Simulation summary

Crystal	Symmetry	Case	expt.	Functional	Remark	Total magnetic moment per atom [Bohr magnetons per atom]
CuZrF6	P-1	-	-	TASK	-	0.12
TiRhCoTl	I-4m2	-	-	HSE	-	0.00
Co5AlCu	I4mm	-0.8% biaxial strain in the (001) plane	-	HSE	doubtful: the run may have ended in a false, metastable or unconverged electronic or spin state	1.29
Au7Ni2In2	C2/m	on the lattice of Au7Ag2In2	-	GGA-PBEsol	-	0.07
Fe2InSe2	I4/mmm	-	-	WC	-	1.09
SrMgCoGa2	P4/mmm	spins alternating (001) planes	-	GGA-PBEsol	-	0.00
RhPtNiGa	F-43m	+2.25% biaxial strain in the (110) plane	-	r²SCAN	-	0.31
Ti3Co5Al2	P4/mmm	-1.2% biaxial strain in the (001) plane	-	WC	doubtful	0.15
TaFe6In	P4/mmm	-	-	SCAN+rVV10	-	1.55
Mg5PrY2	I4/mmm	-	-	SOGGA	-	0.32
Ti4CrN4	I4/m	+3.6% biaxial strain in the (001) plane, other dimensions held	-	GGA-PBEsol	-	0.14
CrPt2In	P4/mmm	-	-	AM05	-	0.00
vanadium trifluoride (VF3)	C2/m	-	-	r²SCAN+D3(BJ)+SOC	-	0.50
CrInF6	R-3	-	-	GGA-PBEsol	-	0.38
GdHgAsO	P4/nmm	-	-	LC-ωPBE	-	1.75
L12 CoPt3	-	+1% biaxial strain in the (110) plane	unstrained Co0.25Pt0.75 (Pm-3m): saturation moment per atom = 0.61 μB	GGA-PBEsol	-	0.75
FeCoPd6	P4/mmm	at 2.5 GPa	-	HSE	-	0.98
ZrMn3Pd12	P4/mmm	-	-	GGA-PBEsol	-	0.83
Co3AgAl4	P3m1	-	-	HSE	-	0.65
Fe4Ir	I4/m	-	-	GGA-PBEsol	-	2.05
BaCo2Ge	P63/mmc	-	-	PBEsol+SOC	-	0.55
VMn2Si	P4/mmm	+3% biaxial strain in the (001) plane, other dimensions held	-	WC	-	0.23
Cu2VGaO4	P-6m2	on the lattice of Cu2AlGaO4	-	GGA-PBEsol	-	0.25
NpSn3	Pm-3m	-	-	PBEsol+SOC	-	0.00